Simulation summary

Ga2AlBAs4 (Pm), -0.75% uniaxial strain along [100] by revPBE+D3(BJ) -> mean electron mass 0.20 electron masses
AuI (P42/ncm), (001)-plane biaxial strain: +4.5% by PBE+D3(BJ) -> lattice constant a 4.462 Å, lattice constant c 13.11 Å, density 8.241 g/cm³, mean distance to the nearest neighbour 2.614 Å, shortest distance from Au to its first shell of neighbours 2.614 Å, longest distance from Au to its first shell of neighbours 2.614 Å [measured: unstrained AuI (AuI type, tetragonal, P42/ncm): a = 4.35 Å; unstrained AuI (tetragonal, P42/ncm): density 8.25 g/cm³]
α-Zn3P2 (P42/nmc), -3% uniaxial strain along [110], other dimensions held by HSE06@PBE -> calculated band gap 0.9 eV [measured: unstrained Zn3P2 (P42/nmc): band gap 1.5 eV]
TaVS2Se2, nanosheet, same cell size and shape as TaNbS2Se2 by HSE06 hybrid DFT -> calculated band gap 0.0 eV
PbNiCo2O4 (P2/m) by DFT (PBE) -> energy of formation -0.8 eV per atom
NaOH (P4/nmm) by DFT (PBE) -> calculated band gap 3.0 eV
famatinite Cu3SbS4, (001)-plane biaxial strain: +0.75% by MACE-MPA-0 (machine-learned potential) -> volume 20 Å³ per atom [measured: unstrained Cu3SbS4 (I-42m): volume 19.55 Å³/atom (diffraction)]
Y2In2AlN5 (Imm2), P = 6 GPa by DFT (PBE) -> lattice constant a 3.269 Å, lattice constant b 4.733 Å, lattice constant c 16.18 Å, density 6.692 g/cm³, mean distance to the nearest neighbour 2.249 Å, shortest distance from In to its first shell of neighbours 2.239 Å
GaN (P63/mmc), same cell size and shape as AlN by DFT (PBE) (remark: doubtful) -> lowest optical phonon at the zone centre (negative if imaginary) 182.6 cm⁻¹
NaBiO2 (R-3m) by MACE-MPA-0 (machine-learned potential) -> volume 16 Å³ per atom [measured: NaBiO2 (C2/c): volume 15.60 Å³/atom (diffraction)]
PdCoSi (Amm2) by DFT (PBEsol) -> volume 13 Å³ per atom
Pb3SiO (Pm-3m) by DFT (PBE) -> density 8.862 g/cm³, mean distance to the nearest neighbour 2.705 Å, lattice constant a 4.996 Å, mean distance from the Pb site to its 2 nearest neighbours 2.498 Å
Al2SnO5 (Cmcm), (001)-plane biaxial strain: -0.8% by DFT (PBEsol) -> volume 11 Å³ per atom
Pb2BiNbO6 (P4/mmm) by DFT (PBE) -> volume 16 Å³ per atom
SnTe, nanosheet by DFT (PBEsol) -> lowest optical phonon at the zone centre (negative if imaginary) 17.36 cm⁻¹
Hf3MoN4 (Cmmm) by DFT (PBEsol) -> density of states within about 0.2 eV of the Fermi level 0.267 states/eV per atom